Computed values

In the lab, SrGe2 (P-3m1) shows a volume of 25.11 Å³/atom (diffraction).
Task: estimate the vdW-DF-cx result for EuGe2-type SrGe2.
Answer: V/N 24.8 A^3/atom

Task: estimate the r2SCAN result for chalcopyrite CdSiAs2 (I-42d).
Answer: V/N 23.9 A^3/atom

Experiment gives EuTiO3 (Pm-3m) a volume of 11.91 Å³/atom (diffraction).
Q: What does PBE0 give for cubic perovskite EuTiO3?
A: The V/N is 11.8 A^3/atom.

Experiment gives Ag3VO4 (C2/c) a volume of 14.58 Å³/atom (100 K, diffraction).
Q: What does HSE06 give for alpha-Ag3VO4?
A: The V/N is 15.4 A^3/atom.

As measured, TbB2 (P6/mmm) has a volume of 12.20 Å³/atom (diffraction).
Task: estimate the B3LYP result for hexagonal TbB2 (P6/mmm).
Answer: V/N 12.5 A^3/atom

In the lab, YbFeO3 (Pnma) shows a volume of 11.01 Å³/atom (diffraction).
Task: estimate the LDA result for orthorhombic YbFeO3.
Answer: V/N 9.6 A^3/atom

Measurements on ZrIr (Pm-3m) find a volume of 18.26 Å³/atom (diffraction).
Q: What does HSE06+D3 give for CsCl-type ZrIr?
A: The V/N is 17.0 A^3/atom.

In experiments on Cs2AgVS4 (Fddd), the volume is 30.87 Å³/atom (diffraction).
Q: What does revTPSS give for orthorhombic Cs2AgVS4 (Fddd)?
A: The V/N is 31.7 A^3/atom.

As measured, BaMnO3 (P63/mmc) has a volume of 13.54 Å³/atom (diffraction).
Task: estimate the revPBE+D3 result for hexagonal BaMnO3 (P6_3mc).
Answer: V/N 13.6 A^3/atom

As measured, Tl2TeI6 (P21/c) has a volume of 40.12 Å³/atom (diffraction).
Q: What does PBE+D3 give for monoclinic Tl2TeI6 (P2_1/c)?
A: The V/N is 39.8 A^3/atom.

Experiment gives GdMnO3 (Pnma) a volume of 11.59 Å³/atom (diffraction).
Task: estimate the BLYP result for orthorhombic GdMnO3 (Pnma).
Answer: V/N 12.3 A^3/atom

In the lab, YCu2 (Imma) shows a volume of 18.07 Å³/atom (diffraction).
Q: What does BLYP give for orthorhombic YCu2 (Imma)?
A: The V/N is 19.4 A^3/atom.